Computed values

crystal & symmetry & theory & unit-cell parameter a [Å] & unit cell dimension b [Å] & unit cell dimension c [Å] & mass density [g cm⁻³] & average nearest-neighbor distance ⟨d_NN⟩ [Å] & angle β between the conventional lattice vectors a and c [degrees] & observed \\
\hline
Ba2UCu2S5 & C2/m & GGA-PBEsol & 13.46 & 3.984 & 9.187 & 6.003 & 2.479 & 116.0 & a = 13.606, b = 4.082, c = 9.322 Å (153 K, on the paper's own axes) \\
BaSrBi2O6 & Cm & r2SCAN meta-GGA & 10.51 & 6.112 & 6.146 & 7.594 & 2.238 & 125.1 & - \\